Computed values

[DFT-r2SCAN] RuP3O9 [No. 15]: band gap pressure coefficient = 11.9 meV/GPa, theoretical hydrostatic deformation potential of the gap (dE_g/dlnV) = -0.84 eV, theoretical direct-gap volume deformation potential aV = -0.84 eV, fractional change in magnetic moment per fractional change in volume = 0.16, bulk modulus = 70.5 GPa
[DFT-r2SCAN] InSbO4 [No. 65]: band gap pressure coefficient = 48.2 meV/GPa, theoretical hydrostatic deformation potential of the gap (dE_g/dlnV) = -8.55 eV, theoretical direct-gap volume deformation potential aV = -8.55 eV, bulk modulus = 177 GPa
[r2SCAN+rVV10] Ba2SrIn2As4 [C2/m]: band gap pressure coefficient = -17.4 meV/GPa, theoretical hydrostatic deformation potential of the gap (dE_g/dlnV) = 0.73 eV, theoretical direct-gap volume deformation potential aV = 1.45 eV, bulk modulus = 41.9 GPa
[DFT-r2SCAN] post-perovskite CaSnO3: band gap pressure coefficient = 53.0 meV/GPa, theoretical hydrostatic deformation potential of the gap (dE_g/dlnV) = -7.85 eV, theoretical direct-gap volume deformation potential aV = -7.85 eV, bulk modulus = 148 GPa [experiment: CaSnO3 (Pnma): bulk modulus = 162.6 GPa (single crystal, single-crystal X-ray diffraction under pressure)]
[r2SCAN+rVV10] SbSe2 [C2/m]: band gap pressure coefficient = -77.0 meV/GPa, theoretical hydrostatic deformation potential of the gap (dE_g/dlnV) = 1.74 eV, theoretical direct-gap volume deformation potential aV = 2.23 eV, bulk modulus = 22.7 GPa
[r2SCAN+rVV10] BaSnSeS [P63mc]: band gap pressure coefficient = -117 meV/GPa, theoretical hydrostatic deformation potential of the gap (dE_g/dlnV) = 4.04 eV, theoretical direct-gap volume deformation potential aV = 2.15 eV, bulk modulus = 34.4 GPa
[r2SCAN+rVV10] Ba3ScAs3 [No. 14]: band gap pressure coefficient = -14.6 meV/GPa, theoretical hydrostatic deformation potential of the gap (dE_g/dlnV) = 0.50 eV, theoretical direct-gap volume deformation potential aV = 1.23 eV, bulk modulus = 34.5 GPa
[DFT-r2SCAN] Ti2CrMnIr2Al2 [P-4m2]: band gap pressure coefficient = -4.4 meV/GPa, theoretical hydrostatic deformation potential of the gap (dE_g/dlnV) = 0.90 eV, theoretical direct-gap volume deformation potential aV = -1.20 eV, fractional change in magnetic moment per fractional change in volume = 0.93, bulk modulus = 202 GPa
[r2SCAN+rVV10] C28H26Mn2N4O10 [No. 2]: band gap pressure coefficient = -163 meV/GPa, theoretical hydrostatic deformation potential of the gap (dE_g/dlnV) = 2.99 eV, theoretical direct-gap volume deformation potential aV = 2.56 eV, fractional change in magnetic moment per fractional change in volume = -0.03, bulk modulus = 18.3 GPa
[DFT-r2SCAN] CuCo4InSe8 [No. 216]: band gap pressure coefficient = -3.3 meV/GPa, theoretical hydrostatic deformation potential of the gap (dE_g/dlnV) = 0.31 eV, theoretical direct-gap volume deformation potential aV = -0.75 eV, bulk modulus = 92.8 GPa
[r2SCAN+rVV10] PaO2I [Cmcm]: band gap pressure coefficient = 35.2 meV/GPa, theoretical hydrostatic deformation potential of the gap (dE_g/dlnV) = -1.13 eV, theoretical direct-gap volume deformation potential aV = -0.04 eV, bulk modulus = 32.1 GPa
[r2SCAN+rVV10] K3Ag3Ta2Se8 [No. 15]: band gap pressure coefficient = -47.9 meV/GPa, theoretical hydrostatic deformation potential of the gap (dE_g/dlnV) = 0.92 eV, theoretical direct-gap volume deformation potential aV = 0.92 eV, bulk modulus = 19.1 GPa
[DFT-r2SCAN] Al11O15N [No. 1]: band gap pressure coefficient = 40.9 meV/GPa, theoretical hydrostatic deformation potential of the gap (dE_g/dlnV) = -8.98 eV, bulk modulus = 220 GPa
[r2SCAN+rVV10] As4S5 [P21/m]: band gap pressure coefficient = -183 meV/GPa, theoretical hydrostatic deformation potential of the gap (dE_g/dlnV) = 2.60 eV, theoretical direct-gap volume deformation potential aV = 1.73 eV, bulk modulus = 14.2 GPa
[r2SCAN+rVV10] K3Ba2PaS6 [No. 12]: band gap pressure coefficient = 18.0 meV/GPa, theoretical hydrostatic deformation potential of the gap (dE_g/dlnV) = -0.58 eV, theoretical direct-gap volume deformation potential aV = -0.57 eV, bulk modulus = 32.5 GPa
[r2SCAN+U] KTi2F7 [No. 10]: band gap pressure coefficient = -20.9 meV/GPa, theoretical hydrostatic deformation potential of the gap (dE_g/dlnV) = 1.70 eV, theoretical direct-gap volume deformation potential aV = 1.87 eV, fractional change in magnetic moment per fractional change in volume = 0.08, bulk modulus = 81.6 GPa
[r2SCAN+U] Ti3NbV2(PO4)6 [No. 146]: band gap pressure coefficient = -15.9 meV/GPa, theoretical hydrostatic deformation potential of the gap (dE_g/dlnV) = 2.12 eV, theoretical direct-gap volume deformation potential aV = 2.16 eV, fractional change in magnetic moment per fractional change in volume = 0.33, bulk modulus = 134 GPa
[DFT-r2SCAN] Sn(SeO3)2 [P21/c]: band gap pressure coefficient = 105 meV/GPa, theoretical hydrostatic deformation potential of the gap (dE_g/dlnV) = -3.75 eV, theoretical direct-gap volume deformation potential aV = -3.16 eV, bulk modulus = 35.8 GPa
[r2SCAN+U] Ca2V3O8 [C2/m]: band gap pressure coefficient = -18.5 meV/GPa, theoretical hydrostatic deformation potential of the gap (dE_g/dlnV) = 2.41 eV, theoretical direct-gap volume deformation potential aV = 2.48 eV, fractional change in magnetic moment per fractional change in volume = 0.33, bulk modulus = 130 GPa
[r2SCAN+rVV10] ilmenite-type TiSnO3 [R-3]: band gap pressure coefficient = -168 meV/GPa, theoretical hydrostatic deformation potential of the gap (dE_g/dlnV) = 4.17 eV, theoretical direct-gap volume deformation potential aV = 4.35 eV, bulk modulus = 24.8 GPa [experiment: bulk modulus = 23 GPa (synchrotron powder diffraction in a diamond anvil cell to 19 GPa)]
[DFT-r2SCAN] Ca3Al2As4 [No. 58]: band gap pressure coefficient = -22.6 meV/GPa, theoretical hydrostatic deformation potential of the gap (dE_g/dlnV) = 1.06 eV, theoretical direct-gap volume deformation potential aV = 1.06 eV, bulk modulus = 46.9 GPa
[DFT-r2SCAN] K3ReO2(CN)4 [No. 2]: band gap pressure coefficient = -18.2 meV/GPa, theoretical hydrostatic deformation potential of the gap (dE_g/dlnV) = 0.36 eV, theoretical direct-gap volume deformation potential aV = 0.36 eV, bulk modulus = 19.7 GPa
[r2SCAN+rVV10] C5H3AgO3 [No. 14]: band gap pressure coefficient = -67.8 meV/GPa, theoretical hydrostatic deformation potential of the gap (dE_g/dlnV) = 1.40 eV, theoretical direct-gap volume deformation potential aV = 1.01 eV, bulk modulus = 20.7 GPa
[DFT-r2SCAN] LiAlP4O12 [No. 60]: band gap pressure coefficient = 68.0 meV/GPa, theoretical hydrostatic deformation potential of the gap (dE_g/dlnV) = -3.18 eV, theoretical direct-gap volume deformation potential aV = -3.18 eV, bulk modulus = 46.7 GPa
[DFT-r2SCAN] ZnSiTeO6 [No. 163]: band gap pressure coefficient = 39.0 meV/GPa, theoretical hydrostatic deformation potential of the gap (dE_g/dlnV) = -5.97 eV, theoretical direct-gap volume deformation potential aV = -6.55 eV, bulk modulus = 153 GPa
[r2SCAN+rVV10] InAlSe3 [Cmc21]: band gap pressure coefficient = -21.9 meV/GPa, theoretical hydrostatic deformation potential of the gap (dE_g/dlnV) = 0.64 eV, bulk modulus = 29.4 GPa
[r2SCAN+rVV10] Rb2Ba3Cu2Sb2S10 [No. 12]: band gap pressure coefficient = -36.7 meV/GPa, theoretical hydrostatic deformation potential of the gap (dE_g/dlnV) = 1.27 eV, theoretical direct-gap volume deformation potential aV = 1.58 eV, bulk modulus = 34.7 GPa
[DFT-r2SCAN] Cs2KYbF6 [No. 225]: band gap pressure coefficient = 0.4 meV/GPa, theoretical hydrostatic deformation potential of the gap (dE_g/dlnV) = -0.02 eV, theoretical direct-gap volume deformation potential aV = -0.07 eV, fractional change in magnetic moment per fractional change in volume = -0.01, bulk modulus = 35.3 GPa
[r2SCAN+U] Ba2WF8 [No. 12]: band gap pressure coefficient = -6.3 meV/GPa, theoretical hydrostatic deformation potential of the gap (dE_g/dlnV) = 0.31 eV, theoretical direct-gap volume deformation potential aV = -0.19 eV, fractional change in magnetic moment per fractional change in volume = 0.02, bulk modulus = 49.0 GPa
[DFT-r2SCAN] Bi2InTaO7 [Imma]: band gap pressure coefficient = -6.5 meV/GPa, theoretical hydrostatic deformation potential of the gap (dE_g/dlnV) = 1.04 eV, theoretical direct-gap volume deformation potential aV = 1.04 eV, bulk modulus = 161 GPa
[r2SCAN+rVV10] C4H9NO4S [No. 7]: band gap pressure coefficient = 22.6 meV/GPa, theoretical hydrostatic deformation potential of the gap (dE_g/dlnV) = -0.35 eV, theoretical direct-gap volume deformation potential aV = 1.16 eV, bulk modulus = 15.3 GPa
[r2SCAN+U] SrFe2(SO3)4 [No. 10]: band gap pressure coefficient = 5.7 meV/GPa, theoretical hydrostatic deformation potential of the gap (dE_g/dlnV) = -0.29 eV, theoretical direct-gap volume deformation potential aV = -0.50 eV, fractional change in magnetic moment per fractional change in volume = 0.00, bulk modulus = 51.8 GPa